Computed values

[DFT (r2SCAN)] magnesium- and tantalum-codoped wurtzite AlN, with 25% and 12.5% of cation sites occupied, respectively, (0001) film, biaxial strain ε = +3%, one quasi-random cation arrangement in an Al30Mg12Ta6N48 cell (remark: not checked against measurements): lattice constant a = 3.318 Å, lattice constant c = 4.891 Å
[DFT (r2SCAN)] ZnO in the flat-layer P6_3/mmc-type hexagonal structure (planarity imposed), 66.7% of cation sites occupied by Mg, in-plane cell vectors of the wurtzite phase's (0001) plane scaled by -1% biaxial strain, one special quasi-random Mg32Zn16O48 cell (remark: not checked against measurements): lattice constant a = 3.230 Å, lattice constant c = 4.569 Å
[DFT (PBEsol)] GaN with 12.5% cation-site Si doping compensated by 4.17% cation-site vacancies in the layered-hexagonal (h-BN-type) phase, layers held planar, stress-free, Ga40Si6N48 SQS supercell, one configuration (remark: not checked against measurements): lattice constant a = 3.265 Å, lattice constant c = 4.699 Å
[r2SCAN+rVV10] anatase TiO2 with 1 Ca for Ti and 2 interstitial H in 16 formula units, lowest arrangement found, stress-free, space group C2, the ideal anatase cell's axes a ≤ b (remark: not checked against measurements): lattice constant a = 3.790 Å, lattice constant b = 3.790 Å, lattice constant c = 9.780 Å, volume per formula unit = 35.12 Å³, largest deviation of a cell angle from 90° = 0.3 degrees
[r2SCAN+rVV10] polar Pca2₁ phase of Hf0.5Zr0.5O2 with 6.25 cat.% Ga and compensating vacancies on 1.56% of O sites, (001) film, biaxial strain ε = +2%, one quasi-random cation arrangement in a Hf15Zr15Ga2O63 cell (remark: not checked against measurements): lattice constant a = 5.348 Å, lattice constant b = 5.127 Å, lattice constant c = 5.004 Å
[r2SCAN+rVV10] wurtzite GaN with Ca on 16.7% of the cation sites and Ti on 16.7% of the cation sites, (0001) film at +2% biaxial strain, one quasi-random Ga32Ca8Ti8N48 cell (remark: not checked against measurements): lattice constant a = 3.366 Å, lattice constant c = 5.148 Å
[DFT (PBEsol)] polar Pca2₁ phase of ZrO2 with 6.25 cat.% Er and compensating vacancies on 1.56% of O sites, (001) film, biaxial strain ε = +2%, one quasi-random cation arrangement in a Zr30Er2O63 cell (remark: not checked against measurements): lattice constant a = 5.370 Å, lattice constant b = 5.166 Å, lattice constant c = 5.036 Å
[DFT (LDA)] SrTiO3 crystallized in a perovskite lattice, (110) film clamped to the lattice of SrMoO3, space group Cc, pseudocubic axes a ≤ b (remark: not checked against measurements): lattice constant a = 3.864 Å, lattice constant b = 3.865 Å, lattice constant c = 3.919 Å, volume per formula unit = 58.51 Å³, mean bond angle at the anions that join octahedra = 169.5 degrees, largest deviation of a cell angle from 90° = 1.6 degrees
[DFT (LDA)] Ruddlesden-Popper phase Ca3Ti2O7, Cmc21, zero stress, ideal RP cell axes, a ≤ b (remark: this method missed its lab check): lattice constant a = 3.787 Å, lattice constant b = 3.787 Å, lattice constant c = 19.070 Å, volume per formula unit = 136.70 Å³
[DFT (PBEsol)] anatase polymorph of TiO2, C2/c film, (112) orientation, biaxial strain of -1%, a ≤ b along the ideal anatase axes (remark: not checked against measurements): lattice constant a = 3.765 Å, lattice constant b = 3.765 Å, lattice constant c = 9.501 Å, volume per formula unit = 33.66 Å³, largest deviation of a cell angle from 90° = 1.0 degrees
[r2SCAN+rVV10] 180° domain wall parallel to (11-20) in Zn0.833Ca0.167O (wurtzite, P6_3mc), armchair-type inversion domain boundary, one disorder realization with 240 sites: lattice constant a (of a single domain) = 3.320 Å, lattice constant c (of a single domain) = 5.208 Å
[r2SCAN+rVV10] sphalerite-type Al0.83Sc0.17N with La occupying 16.7% of the cation sublattice, stress-free, Al32Sc8La8N48 SQS supercell, one configuration (remark: not checked against measurements): lattice constant a = 4.636 Å
[DFT (LDA)] Mg/Ta co-doped rocksalt AlN with 8.33% Mg and 4.17% Ta on the cation sites, stress-free, Al42Mg4Ta2N48 SQS supercell, one configuration (remark: not checked against measurements): lattice constant a = 4.057 Å
[DFT (PBEsol)] anatase TiO2 supercell of 16 formula units with 1 La and 1 Ta substituting for Ti, relaxed to zero stress, lowest-energy configuration sampled, SG C2, axes as in ideal anatase, a ≤ b (remark: not checked against measurements): lattice constant a = 3.792 Å, lattice constant b = 3.792 Å, lattice constant c = 10.040 Å, volume per formula unit = 36.10 Å³, largest deviation of a cell angle from 90° = 0.2 degrees
[DFT (LDA)] polar Pca2₁ phase of ZrO2 with 12.5 cat.% Er and compensating vacancies on 3.12% of O sites, stress-free, Zr28Er4O62 SQS supercell, one configuration (remark: not checked against measurements; a more distorted form of the stress-free polar phase is lower): lattice constant a = 5.220 Å, lattice constant b = 5.051 Å, lattice constant c = 5.096 Å
[DFT (LDA)] layered hexagonal (held flat) AlN with Gd on 33.3% of the cation sites, clamped to the wurtzite phase's (0001) plane at +3% biaxial strain, one quasi-random Al32Gd16N48 cell (remark: not checked against measurements): lattice constant a = 3.427 Å, lattice constant c = 4.705 Å
[DFT (r2SCAN)] zinc- and silicon-codoped wurtzite AlN, with 8.33% and 8.33% of cation sites occupied, respectively, stress-free, Al40Zn4Si4N48 SQS supercell, one configuration (remark: not checked against measurements): lattice constant a = 3.105 Å, lattice constant c = 4.995 Å
[r2SCAN+rVV10] wurtzite AlN doped with Hf (6.25% of cation sites), charge-compensated by cation vacancies (2.08% of cation sites), (0001) film, biaxial strain ε = +2%, one quasi-random cation arrangement in an Al44Hf3N48 cell (remark: not checked against measurements): lattice constant a = 3.201 Å, lattice constant c = 4.922 Å
[r2SCAN+rVV10] perovskite SrTiO3 with 4 Ba for Sr in 8 formula units, one quasi-random cell, (001) film at +1% biaxial strain, space group Ama2, pseudocubic axes a ≤ b (remark: not checked against measurements; for one orientation of the dopants): lattice constant a = 3.990 Å, lattice constant b = 3.990 Å, lattice constant c = 3.912 Å, volume per formula unit = 62.27 Å³, mean bond angle at the anions that join octahedra = 173.0 degrees
[DFT (PBEsol)] polar orthorhombic (Pca21) HfO2 with Y on 6.25% of the cation sites and compensating vacancies on 1.56% of the O sites, (111) film at 0% biaxial strain, one quasi-random Hf30Y2O63 cell (remark: not checked against measurements): lattice constant a = 5.236 Å, lattice constant b = 5.034 Å, lattice constant c = 5.077 Å
[r2SCAN+rVV10] NdGaO3 crystallized in a perovskite lattice, Pnma, stress-free, axes a_pc ≤ b_pc ≤ c_pc: lattice constant a = 3.855 Å, lattice constant b = 3.864 Å, lattice constant c = 3.864 Å, volume per formula unit = 57.56 Å³
[DFT (LDA)] polar Pca2₁ orthorhombic ZrO2, (111) thin film under +3% biaxial strain (remark: not checked against measurements): lattice constant a = 5.281 Å, lattice constant b = 5.079 Å, lattice constant c = 5.077 Å
[DFT (r2SCAN)] B2 ruthenium aluminide in #221: lattice constant a = 2.983 Å; vs experiment: a = 2.992 Å (diffraction)
[r2SCAN+rVV10] polar Pca2₁ phase of Hf0.25Zr0.75O2 with 12.5 cat.% Y and compensating vacancies on 3.12% of O sites, stress-free, Zr21Hf7Y4O62 SQS supercell, one configuration (remark: not checked against measurements; a more distorted form of the stress-free polar phase is lower): lattice constant a = 5.254 Å, lattice constant b = 5.106 Å, lattice constant c = 5.127 Å
[r2SCAN+rVV10] NaCl-type AlN with magnesium substituting for 2.08% of the cations and oxygen for 2.08% of the anions, stress-free, Al47MgN47O SQS supercell, one configuration (remark: not checked against measurements): lattice constant a = 4.039 Å
[DFT (LDA)] wurtzite GaN with Li on 8.33% of the cation sites and Hf on 16.7% of the cation sites, stress-free, one quasi-random Ga36Hf8Li4N48 cell (remark: not checked against measurements): lattice constant a = 3.230 Å, lattice constant c = 5.138 Å
[hybrid DFT (HSE06)] polar orthorhombic (Pca21) ZrO2 with Be on 6.25% of the cation sites and compensating vacancies on 3.12% of the O sites, stress-free, one quasi-random Zr30Be2O62 cell (remark: not checked against measurements): lattice constant a = 5.264 Å, lattice constant b = 5.055 Å, lattice constant c = 5.096 Å
[DFT (r2SCAN)] polar Pca2₁ phase of Hf0.5Zr0.5O2 with 6.25 cat.% Ti, (111) film, biaxial strain ε = -3%, one quasi-random cation arrangement in a Hf15Zr15Ti2O64 cell (remark: not checked against measurements): lattice constant a = 5.186 Å, lattice constant b = 4.981 Å, lattice constant c = 5.016 Å
[r2SCAN+rVV10] wurtzite AlN with In on 25% of the cation sites, stress-free, one quasi-random Al36In12N48 cell (remark: not checked against measurements): lattice constant a = 3.207 Å, lattice constant c = 5.160 Å
[DFT (r2SCAN)] Ca5Pt3 in #140: lattice constant a = 11.415 Å, lattice constant c = 5.948 Å
[DFT (LDA)] AlN:Mg,V (16.7 and 8.33 cat%, respectively), layered hexagonal structure with the layers fixed flat, stress-free, Al36Mg8V4N48 SQS supercell, one configuration (remark: not checked against measurements): lattice constant a = 3.322 Å, lattice constant c = 4.119 Å
[DFT (PBEsol)] rutile TiO2 with 2 Al_Ti and 1 V_O per 8-f.u. cell, epitaxial (110) film at a biaxial strain of +2%, most stable of the arrangements tested, Cm phase, in the ideal rutile frame with a ≤ b (remark: not checked against measurements): lattice constant a = 4.563 Å, lattice constant b = 4.563 Å, lattice constant c = 3.007 Å, volume per formula unit = 31.30 Å³, largest deviation of a cell angle from 90° = 0.5 degrees